DFT results

r²SCAN predicts that CaBiVO5 (space group Pbca, #61) has a mean atomic volume of 14.8 Å³ per atom. In experiments on it, the volume is 14.78 Å³/atom (diffraction).
r²SCAN predicts that Ba3Cu2O6 (space group I4/mmm, #139) has a mean atomic volume of 15.2 Å³ per atom.
r²SCAN+rVV10 predicts that Bi25O38 (space group P1, #1) has a mean atomic volume of 16.9 Å³ per atom.
r²SCAN0 gives Y16Al15VO48 (space group P-1, #2) a mean atomic volume of 10.1 Å³ per atom.
r²SCAN predicts that LiBeAs (space group P4/nmm, #129) has a mean atomic volume of 14.4 Å³ per atom. Measurements on it find a volume of 14.57 Å³/atom (diffraction).
r²SCAN+rVV10 gives Ag2BeSnTe4 (space group I-4, #82) a mean atomic volume of 29.8 Å³ per atom.
r²SCAN+rVV10 gives PtS (space group P42/m) a mean atomic volume of 17.0 Å³ per atom. When PtS (P42/mmc) is measured, the volume is 18.36 Å³/atom (diffraction).
r²SCAN predicts that Mn2Co3Ge (space group P-3m1) has a mean atomic volume of 11.5 Å³ per atom.
r²SCAN predicts that La2Ge3 (space group P-1) has a mean atomic volume of 25.3 Å³ per atom.
r²SCAN+U+rVV10 predicts that Zr5Sn5O14 (space group P1) has a mean atomic volume of 15.0 Å³ per atom.
r²SCAN gives La6UO12 (space group R-3, #148) a mean atomic volume of 16.7 Å³ per atom. In experiments on it, the volume is 16.62 Å³/atom (diffraction).
r²SCAN+U predicts that NiMnV4O12 (space group P-1, #2) has a mean atomic volume of 11.1 Å³ per atom.
r²SCAN+U+rVV10 predicts that tetragonal NGW (space group I-4, #82) has a mean atomic volume of 12.7 Å³ per atom.
HSE predicts that Hg3BeSe4 (space group I-42m) has a mean atomic volume of 25.7 Å³ per atom.
r²SCAN+rVV10 predicts that ZnAuInSe3 (space group Cm, #8) has a mean atomic volume of 25.6 Å³ per atom.
DFT-LDA gives ZrBi (space group Cmcm, #63) a mean atomic volume of 23.9 Å³ per atom. In the lab, ZrBi (Cmcm) shows a volume of 24.80 Å³/atom (293 K, diffraction).